At the DFT-HSE06 level, D019 InSc3 shows a site-resolved spin magnetic moment of Sc of 0.43 μ_B. When it is measured, the ordered moment is 0.051 μB (for Sc, magnetisation).
According to BEEF-vdW, hcp scandium (P63/mmc) has a site-resolved spin magnetic moment of Sc of 0.31 μ_B.
According to BLYP, CoSc2 (I4/mcm) has a site-resolved spin magnetic moment of Sc of 0.00 μ_B and a site-resolved spin magnetic moment of Co of 0.00 μ_B.
At the r2SCANh level, Co2Sc (Fd-3m) shows a site-resolved spin magnetic moment of Sc of 0.40 μ_B and a site-resolved spin magnetic moment of Co of 1.86 μ_B.
At the DFT-HSE06 level, MgCu2-type Ni2Sc shows a site-resolved spin magnetic moment of Sc of 0.28 μ_B and a site-resolved spin magnetic moment of Ni of 0.29 μ_B.